When monoclinic O5 V2 (space group Cc, no. 9) (element: V) is calculated with PBEsol+U+V (U and V by linear response), the maximum atomic moment m_max within PBEsol+U+V is 0.00 μB.

When CdV2O4 (space group I41/a) is calculated with r²SCAN+U, the maximum local magnetic moment is 1.54 μB, the magnetization is 0.00 T and the FM stabilisation energy against the most favourable competing order is -1 meV per magnetic atom. In the lab, CdV2O4 (I41/amd) shows an ordered moment of 1.19 μB (powder, for V).

We ran HSE on rhombohedral Cl2 Co1 Li1 (space group R-3m, no. 166) and found that its calculated Eg (direct) is 3.34 eV.

When LuYS3 (space group Pnma) is calculated with r²SCAN, the ρ is 5.26 g/cm3, the energy relative to competing phases is 27 meV per atom and the atomization energy per atom is 5.80 eV atom⁻¹.

When Li2OsVO6 (space group R3) is calculated with r²SCAN, the ρ is 6.14 g/cm3, the energy relative to competing phases is 64 meV per atom and the atomization energy per atom is 5.27 eV atom⁻¹.

We ran r²SCAN on K2Ag2GeSe4 (space group C2/c) and found that its total magnetic moment per atom is 0.00 μB per atom.

We ran r²SCAN on AgIO4 (space group I41/a) and found that its ρ is 5.82 g/cm3, its energy relative to competing phases is 147 meV per atom and its atomization energy per atom is 2.71 eV atom⁻¹. In experiments on it, the density is 5.57 g/cm³.

When tetragonal Co1 K2 O4 Ti1 (space group I-4, no. 82) is calculated with r²SCAN+U, the total magnetic moment per atom is 0.00 μB per atom.